Q: What does transition-state theory on r²SCAN+rVV10 give for a single O adatom on Ir(100) (remark: this method missed its lab check on barriers)?
A: The single-path hopping rate in the most favourable direction at 25 °C is 7e+07 s⁻¹, the single-path hopping rate in the most favourable direction at 100 °C is 7.4e+08 s⁻¹, the single-path hopping rate in the most favourable direction at 250 °C is 1.1e+10 s⁻¹ and the single-path hopping rate in the most favourable direction at 400 °C is 4.9e+10 s⁻¹.

Q: What does DFT-HSE06 give for vanadium at the aluminum position in alpha-Al2O3 (space group R-3c) (charge +1, spin 1/2, about C1 symmetry, nucleus: Al with 6 O at 1.83 to 2.00 Å, 2.83 Å from the atom with the most spin) (remark: the isotropic part lacks core polarization)?
A: The ²⁷Al isotropic hyperfine coupling constant is 13.3 MHz and the ²⁷Al anisotropic hyperfine constant b (A∥ = a + 2b) is 1.16 MHz.

Task: estimate the DFT-HSE06 result for a Ga vacancy with added H near the interface of Al2O3 on As-terminated In0.5Ga0.5As(001) (5.4 Å into the In0.5Ga0.5As from interface 1, the upper As-terminated (001) face of In0.5Ga0.5As against Al2O3) (remark: one site in one model; not checked against measurements).
Answer: energy released on binding a free H atom, with the defect in charge state -1 both before and after 2.69 eV and energy released on binding a free H atom, with the defect in charge state -2 both before and after 3.05 eV

Q: What does ωB97M-V/SMD//B3LYP-D4 give for the aqueous cleavage of the Si-N bond of SiF3-NHSiH3 (a cluster model of silicon nitride) by water (6 further explicit waters, in pure water, associative path) (remark: this method missed its lab check; no saddle was found, so a constrained structure stands in for it)?
A: The G(TS3, Si-N breaking) − ΣG(isolated reactants) at 25 °C is -6.5 kJ mol⁻¹.

Task: estimate the DFT-HSE06 result for F on O's site next to Zn on In's site in bixbyite In2O3 (space group Ia-3) (charge +1, spin 1/2, on the In site with 6 O at a mean 2.19 Å, about C1 symmetry, nucleus: O with 1 Zn at 2.06 Å and 3 In at 2.22 to 2.38 Å, with the most spin).
Answer: ¹⁷O A-tensor eigenvalue of smallest magnitude 22.5 MHz, oxygen-17 hyperfine interaction tensor eigenvalue with the middle absolute value 23.1 MHz, largest-magnitude principal value of the ¹⁷O hyperfine tensor -186 MHz and core-polarisation term of the isotropic ¹⁷O HFCC 61.2 MHz

Q: What does rev-vdW-DF2 give for HCO adsorbed on Ru(10-15) precovered with 2.4 Me-amd per nm² (1.69 nm² cell, Me-amd: N,N'-dimethylacetamidinate) (remark: an adsorbed state may be short-lived)?
A: The nearest surface Ru distance from adsorbate C is 2.08 Å, the nearest surface Ru distance from adsorbate H is 1.84 Å, the nearest surface Ru distance from adsorbate O is 2.20 Å, the d_C–H of the adsorbed species is 1.23 Å and the d_C–O of the adsorbed species is 1.37 Å.

Q: What does r²SCAN+rVV10 give for one Ar atom in amorphous Ga2O3 (at one cell's bottleneck, in a ring of 5 Ga and 5 O atoms, centred 1.12 Å from the nearest atom of the undisturbed glass, closest contact Ar to O 2.57 Å) (remark: a learned potential made the glass; bonds of the glass change; a lower path may be missing)?
A: The length of the activated jump is 3.7 Å, the Δr_max of the glass atoms (initial to final state of the jump) is 1.0 Å, the barrier height of that single hop above the higher of its two minima, at coarser numerical settings is 1.15 eV and the single-hop migration barrier from the deeper site (coarser settings) is 2.60 eV.

Task: estimate the r²SCAN ΔSCF result for B on Ga's site next to Cd on Ga's site in wurtzite GaN (space group P63mc) (charge -1, atom: B with 4 N at 1.57 to 1.71 Å, part of the defect) (remark: such values missed their lab check, which had only other elements).
Answer: B 1s binding energy minus that of boron substituting for gallium in charge state 0 -0.54 eV, initial-state component of the B 1s XPS chemical shift, referenced to boron substituting for gallium in the 0 charge state -0.56 eV and core-hole screening contribution to the B 1s binding-energy shift with respect to substitutional B_Ga with charge 0 0.02 eV

Task: estimate the HSE06 on r²SCAN geometries result for an O atom (neighbours Ga at 1.84 Å (which has 3 O), Ga at 1.94 Å (5 O), Zn at 2.12 Å (4 O); 2.99 Å from the defect) at an O vacancy (charge +1; the missing O was bonded to 3 Ga and 1 Zn; nearest metals Ga at 1.7 Å, Ga at 1.9 Å, Ga at 2.3 Å, Zn at 2.4 Å and Ga at 3.1 Å) in amorphous Ga-Zn oxide (Ga:Zn = 1:2) (remark: not checked against measurements; a learned potential made the glass; this form is never the stable one in HSE06).
Answer: isotropic hyperfine interaction constant of the ¹⁷O nucleus -23.8 MHz, ¹⁷O hyperfine tensor eigenvalue closest to zero -12.6 MHz, oxygen-17 principal hyperfine parameter A of intermediate magnitude -13.3 MHz and largest-magnitude principal value of the ¹⁷O hyperfine tensor -45.4 MHz

Q: What does DFT-r2SCAN give for an O atom (bonded to 4 Zn; 3.76 Å from the defect) at an O vacancy holding two H (charge 0; as two H on metals; the missing O was bonded to 1 In and 3 Zn; nearest metals Zn at 1.8 Å, In at 1.8 Å, Zn at 2.2 Å, Zn at 2.7 Å and In at 3.2 Å) in amorphous In-Zn-O with In:Zn = 1:2 (remark: such values missed their lab check; a learned potential made the glass)?
A: The NQCC C_Q for ¹⁷O is 1.67 MHz and the asymmetry parameter of the nuclear quadrupole interaction is 0.73.

Q: What does DFT-r2SCAN give for F diffusion along the Σ3 (111)[1-10] symmetric tilt grain boundary in fcc Cu (remark: this method missed its lab check)?
A: The excess energy of F on a substitutional site over the most favorable F configuration there is 0.00 eV, the E(F_Cu + V_Cu pair) − E(most stable F state there) is 0.45 eV and the interstitial F energy relative to the most stable F site there is 0.82 eV.

Q: What does HSE06 on r²SCAN geometries give for Mg on Ga's site at the Ga core of the Frank partial of vacancy type in GaAs (space group F-43m) (Burgers vector 1/3⟨111⟩, line along ⟨110⟩, fault plane (111), lowest core structure found, one defect per 16.0 Å of line) (remark: not checked against measurements; includes the potential of a charged line, which depends on the cell)?
A: The Fermi level above the bulk VBM at which the defect at the core changes between charge states +1 and -1 is 0.30 eV.

Q: What does DFT (LDA) give for rutile TiO2 with 1 Ti replaced by Ga and 1 by P in a supercell of 16 formula units (lowest arrangement found, stress-free, space group P1, the ideal rutile cell's axes a ≤ b) (remark: the same calculation in r2SCAN+rVV10 missed its lab check; the rutile cell can't hold a distortion that may lower it; the cell is polar, so this may be a frozen ferroelectric's response; undoped rutile TiO2 comes out much too soft)?
A: The soft-mode frequency along the a axis is 76 cm^-1, the soft-mode frequency ω_s in the b direction is 79 cm^-1, the soft-mode frequency along the c axis is 76 cm^-1, the Δε_soft/ε_ion along a is 0.19, the Δε_soft/ε_ion along b is 0.20 and the soft-mode fraction of the ionic dielectric constant along c is 0.21.

Task: estimate the DFT-r2SCAN result for Lu2Ni2In (space group Cmmm) (with the a axis shorter than b) (remark: not checked against measurements).
Answer: ballistic conductance per unit area across the (111) plane 0.674 ×10¹⁵ S/m² and orientation-averaged ballistic conductance per unit area 0.564 ×10¹⁵ S/m²

Task: estimate the rev-vdW-DF2 result for the elementary step AlCl3* → AlCl2* + Cl* at the Al/Ru-terminated (110) surface of RuAl (remark: this method missed its lab check; it probably has a faster way to split).
Answer: intrinsic activation energy of the surface step, from the adsorbed reactant 0.11 eV and E_TS relative to the gas-phase reactant -2.19 eV

Q: What does G0W0@ωB97X-D3(BJ)//ωB97X-D3(BJ) give for gaseous MgH(NiPr2) (name: (diisopropylamido)hydridomagnesium) (remark: not checked against measurements)?
A: The ionization energy of occupied level 14, counted from the highest, degenerate levels grouped is 18.0 eV, the ionization energy of occupied level 15, counted from the highest, degenerate levels grouped is 19.5 eV, the ionization energy of occupied level 16, counted from the highest, degenerate levels grouped is 22.4 eV, the ionization energy of occupied level 17, counted from the highest, degenerate levels grouped is 22.8 eV, the ionization energy of occupied level 18, counted from the highest, degenerate levels grouped is 24.9 eV and the ionization energy of occupied level 19, counted from the highest, degenerate levels grouped is 27.0 eV.

Q: What does r²SCAN+rVV10 give for the reaction Ge-O + HBr → Ge-Br + H-O of one molecule with one Ge-O bond in amorphous GeO2 network (at one 1.76 Å bond picked as typical, with the attacked Ge bonded to 4 O, and the leaving O to 2 Ge at an angle of 116° to the bond) (remark: this method missed its lab check on reaction energies; a learned potential made the glass; the attacked bond doesn't fully break)?
A: The reaction energy relative to the gas-phase molecule and the pristine glass (negative = exothermic) is 0.41 eV.

Task: estimate the DFT-r2SCAN result for interstitial W in amorphous Ru50Ti50 (relaxed from the largest voids, mean over sites) (remark: this method missed its lab check; a learned potential made the glass; single hops understate the barrier to diffusion).
Answer: smallest single-jump activation barrier 1.03 eV

Task: estimate the r²SCAN ΔSCF on r²SCAN+rVV10 geometries result for a C atom (bonded to 3 H and C; one of 2 alike) of intact adsorbed AlMe2(OiPr) on bare (110)-oriented tungsten surface (coverage 0.88 per nm²) (remark: its lab check passed, but had no case like this; at best metastable, as a reacted form is lower).
Answer: C 1s core-level binding energy relative to E_F (calibrated against one experimental peak) 284.76 eV

Task: estimate the optB86b-vdW on r²SCAN geometries result for Ga migration by the vacancy mechanism in Ti5Si3 (space group P63/mcm) (on Ti's site, paired with a vacancy of Ti) (remark: not checked against measurements; an upper bound; activation energies built on it missed their lab check).
Answer: activation energy for migration in the [001] direction 2.39 eV, upper limit on the migration energy for diffusion in all three dimensions 2.80 eV and highest saddle-point energy for solute jumps, relative to the most stable solute–vacancy pair 0.74 eV

Task: estimate the PBE0-D3(BJ)/SMD//B3LYP-D4 result for Si–Si bond oxidation in Si(SiH3)(OH)2-SiH3 (Si cluster model) by aqueous ClO⁻ (3 further explicit waters, etchant at 1 mol/L, one-step oxidation) (remark: this method missed its lab check; only the oxidant's O transfer was searched, and its Cl transfer may be much faster).
Answer: Gibbs energy of activation at 25 °C taken as the largest increase from the reactants or any preceding minimum 45.9 kJ mol⁻¹ and log10(k_Eyring/s⁻¹) per bond at 25 °C with 1 mol/L etchant 4.7

Q: What does r²SCAN with semicore states give for a Zn atom (bonded to 4 O at 1.96 to 2.20 Å) in amorphous In-Zn-O with In:Zn = 1:5 (defect-free, quenched sample 3) (remark: such values missed their lab check; a learned potential made the glass)?
A: The ⁶⁷Zn quadrupole coupling C_Q (eQV_zz/h) is 32.6 MHz.

Task: estimate the DFT-PBEsol result for Ru54Al36C10 with an amorphous structure (melt-quenched) (remark: a learned potential made the glass).
Answer: minimum C–C nearest-neighbour separation 2.73 Å, shortest d(C–Al) 2.04 Å, shortest d(C–Ru) 1.89 Å, minimum Al–Al nearest-neighbour separation 2.47 Å, shortest d(Al–Ru) 2.37 Å and minimum Ru–Ru nearest-neighbour separation 2.39 Å

Task: estimate the detailed balance with unit sticking on rev-vdW-DF2 result for Al(C2H5)3 adsorbed on the (100) facet of NiAl with Al as the terminating layer (remark: this method missed its lab check on binding energies; some starts fell apart, so it may be short-lived).
Answer: log10 of the rate constant for desorption in s⁻¹ at 200 °C 3.0, log10 of the rate constant for desorption in s⁻¹ at 300 °C 5.6 and log10 of the rate constant for desorption in s⁻¹ at 400 °C 7.5

Q: What does r²SCAN+rVV10 give for the Mo(110)/w-Al0.67Sc0.33N(0001)/Mo(110) capacitor in short circuit (8 cation planes thick, ordered alloy with zigzag chains of the rarer cation, bcc Mo strained to fit the film, abrupt single-domain model, with Ta in place of the metal of the electrode's first plane at its top interface, polarized toward the top interface, planes counted from the interface that the polarization points away from) (remark: not checked against measurements)?
A: The layer-resolved density of states at E_F for cation layer 7 is 0.0080 per eV per cation and the layer-resolved density of states at E_F for cation layer 8 is 0.052 per eV per cation.

Q: What does r²SCAN+rVV10 give for t-ZrO2:Ga (P42/nmc) with 6.25% Ga on the cation sublattice and 1.56% charge-compensating V_O on the O sublattice (clamped to the polar phase's (001) plane at -3% biaxial strain, in its own lowest orientation, one quasi-random Zr30Ga2O63 cell)?
A: The σ_∥ (mean in-plane stress, tensile positive) is -7.8 GPa.

Q: What does r²SCAN+rVV10 give for polar o-Hf0.75Zr0.25O2 with 3.12% of the cations replaced by Ba and 1.56% of the O sites left vacant as compensation (stress-free, one quasi-random Hf23Zr8BaO63 cell, uniform polarization reversal with the polar and spacer layers swapping roles) (remark: this method missed its lab check; another path to the same state is lower; real films switch at far lower fields)?
A: The homogeneous-switching coercive field from the path's steepest slope, forward is 15.7 MV/cm and the intrinsic E_c from the steepest slope of the path (backward) is 13.8 MV/cm.

Q: What does harmonic transition-state theory on RPBE//rev-vdW-DF2 give for the surface reaction Al(CH3)I* → Al(CH3)* + I* over η2-CuAl(001) (Al/Cu termination, b < c < a setting) (remark: the saddle has no imaginary mode on a rigid slab)?
A: The decadic logarithm of the forward rate coefficient in s⁻¹ at 200 °C is 9.9, the decadic logarithm of the forward rate coefficient in s⁻¹ at 300 °C is 10.4, the decadic logarithm of the forward rate coefficient in s⁻¹ at 400 °C is 10.7 and the log10(k_rev/s⁻¹) at 300 °C, per site at unit coverages is 8.8.

Task: estimate the ωB97M-V//ωB97X-D3(BJ) result for the post-reactive complex in the gas-phase abstraction reaction of TiI4 with GeH3 to give TiI3 and GeH3I (doublet) (remark: not checked against measurements).
Answer: relative enthalpy ΔH at 298 K (isolated reactants taken as zero) -143.2 kJ mol⁻¹

Q: What does DFT-r2SCAN give for oxygen at an interstitial site near the junction of monoclinic-phase HfO2(001) and amorphous SiO2 (2.2 Å into the monoclinic HfO2 from interface 1, bonded to 2 Hf + 1 O at charge +2, bonded to 2 Hf + 1 Si at charge -2, Fermi level at the VBM of monoclinic HfO2, against O2 molecules) (remark: one site in one model; not converged with the cell's size; its depth differs with its charge; not checked against measurements)?
A: The E_form(q = +2) is -0.31 eV.

Q: What does DFT-r2SCAN give for ReCoB (space group Pnma) (remark: the lattice has imaginary phonons at 295 K in one or more functionals)?
A: The lattice constant a is 5.5994 Å, the lattice parameter b is 3.2407 Å and the lattice parameter c is 6.4661 Å.
In the lab, it shows a = 5.648, b = 3.221, c = 6.554 Å (diffraction, on the paper's own axes).

Q: What does PBEsol + defect scattering theory give for the oxygen interstitial in CoSi2 (space group Fm-3m) (having pushed one Co off its site) (remark: not checked against measurements; less reliable, as a host atom has left its site; another form may be the real one; another form has nearly the same energy)?
A: The Δρ_0/c in the dilute limit is 25.9 μΩ cm per at.%.